Computed values

vacancy-ordered double perovskite caesium hafnium iodide by r2SCAN+rVV10 → V/N 43 Å3/atom; vs experiment: volume 43.46 Å³/atom (diffraction)
SnZnK2As2 in P3m1 by r2SCAN → V/N 29 Å3/atom
TlIF6 in R-3 by r2SCAN+rVV10 → V/N 19 Å3/atom
zirconium trichloride in P63/mcm by HSE06+D3 → V/N 26 Å3/atom; vs experiment: ZrCl3 (C2/m): volume 40.84 Å³/atom (diffraction)
Al3Ir4Mg in Im-3m by r2SCAN → V/N 14 Å3/atom
AlS2H in Pm by r2SCAN+D4 → V/N 20 Å3/atom
HgPb2Br6 in P-1 by optB86b-vdW → V/N 33 Å3/atom
Ta2GeC in P63/mmc by r2SCAN → V/N 14 Å3/atom
SrV2H6 in P6/mmm by r2SCAN → V/N 10 Å3/atom
As8O13 in R3m by r2SCAN → V/N 17 Å3/atom
CdSbSe in R-3m by r2SCAN+rVV10 → V/N 30 Å3/atom
CaPI in P21/m by rev-vdW-DF2 → V/N 27 Å3/atom
trichloroborane in P63/m by r2SCAN → V/N 28 Å3/atom; vs experiment: volume 26.21 Å³/atom (diffraction)
Pb4TaSe2 in P3m1 by r2SCAN+rVV10 → V/N 27 Å3/atom
CoTaLiH5 in Imm2 by r2SCAN → V/N 7 Å3/atom
SnPb2IF5 in Cm by r2SCAN → V/N 20 Å3/atom